DFT results

When Ti2HfC2N in P3m1 is calculated with SCAN, the ΔEf is -1.39 eV/atom.
When InAuTi4C2 in P-6m2 is calculated with SevenNet-0 (machine-learned potential), the lowest ω_opt(Γ) (< 0 if imaginary) is 53.67 cm⁻¹.
We ran TM on tetragonal Fe2B in I4/mcm and found that its DOS within ~0.4 eV of EF is 0.675 states/eV per atom, its spin polarization near EF is -18.78 % and its maximum local spin moment is 2.011 μ_B. In experiments on Fe2B (I4/mcm), the ordered moment is 1.9 μB (tetragonal CuAl2-type, for Fe).
We ran SevenNet-0 (machine-learned potential) on AlInSc2N4 in Cmmm and found that its volume per atom is 11.1 Å^3/atom.